First-principles data

When the (110) surface of BaCrO4 (I41/amd) (11.1 Å film) is calculated with HSE12, the calculated band gap is 4.4 eV. As measured, bulk BaCrO4 (Pnma) has a band gap of 2.63 eV.

We ran optB88-vdW on S substituting for Te (next to 2 Mo and 1 W) in WMo3Se6Te2 (Pm) (1 in 4) and found that its calculated widest gap near the Fermi level is 0.826 eV and its calculated gap between filled and empty levels is 0.826 eV.

We ran rVV10 on a neutral H interstitial in WMoS4 (P-6m2) (24-atom cell) and found that its calculated widest gap near the Fermi level is 0.462 eV and its calculated gap between filled and empty levels is 0.000 eV. In the lab, undoped WMoS4 (alloy, P63/mmc) shows a band gap of 1.4 eV (photoluminescence at ambient conditions).

We ran r²SCAN+rVV10 on a (110) slab of Ni2AgCu5 (Pmm2, no. 25) (film 10.4 angstroms in thickness) (remark: doubtful: it includes the strain energy of another functional's geometry) and found that its surface energy is 1.8 J/m2.